Computed values

crystal, space group, case, functional, remark, result, experiment
NiPt, C2/m, -, DFT-PBE, -, density of states within about 0.2 eV of the Fermi level 1.465 states/eV per atom; spin polarisation near the Fermi level -60.86 %; largest spin moment on one atom 0.793 μB, "Ni0.5Pt0.5 (alloy, Fm-3m): ordered moment 0.28 μB (for Ni, magnetic diffuse neutron scattering)"
AuBi2, -, "(111) film, about 8 Å thick, with Sn for the outermost Bi", DFT-PBE, doubtful, density of states within about 0.2 eV of the Fermi level 0.301 states/eV per atom, -
tantalum disilicide, "Fddd, #70", -, DFT (LDA), -, density of states within about 0.2 eV of the Fermi level 0.290 states/eV per atom, -
ordered Ti₀.₅Zr₀.₅, -, "thin (100)-oriented layer, film thickness ca. 8 Å, Miller–Bravais indices {11-20} in the hexagonal parent, Nb substitution at the outermost Ti positions", rSCAN, -, density of states within about 0.2 eV of the Fermi level 1.188 states/eV per atom, -
CrGeTe₂, "Pnnm, #58", -, DFT-PBE, -, density of states within about 0.2 eV of the Fermi level 0.261 states/eV per atom; spin polarisation near the Fermi level 97.91 %; largest spin moment on one atom 3.447 μB, -
ordered Zr₀.₅Ti₀.₅Si, "Pmn2₁, #31", "(100) face, 3.7 Å thick film", DFT (LDA), -, density of states within about 0.2 eV of the Fermi level 0.777 states/eV per atom, -
Sn₃Pt₂, "P6₃/mmc, #194", "(0001) face, 13.0 Å thick film", DFT (LDA), -, density of states within about 0.2 eV of the Fermi level 0.436 states/eV per atom, -
TaScC₂, "R-3m, #166", "(11-20) face, 9.5 Å thick film", RPBE, -, density of states within about 0.2 eV of the Fermi level 0.274 states/eV per atom, -
ZrTe2, P-3m1, "sheet, 3 layers", PBE+D3(BJ), -, density of states within about 0.2 eV of the Fermi level 0.325 states/eV per atom, -
Fe, Fm-3m, "(111) surface, 7.9 Å film", DFT-PBE, doubtful, density of states within about 0.2 eV of the Fermi level 2.443 states/eV per atom, -
AgZn₂Sr, "P4/mmm, #123", -, DFT-PBEsol, -, density of states within about 0.2 eV of the Fermi level 0.529 states/eV per atom; mean Fermi velocity 5.129 10⁵ m/s, -
rutile vanadium dioxide, "P4₂/mnm, #136", "(100) face, 6.9 Å thick film", DFT-PBE, -, density of states within about 0.2 eV of the Fermi level 0.413 states/eV per atom; spin polarisation near the Fermi level 95.73 %; largest spin moment on one atom 1.100 μB, -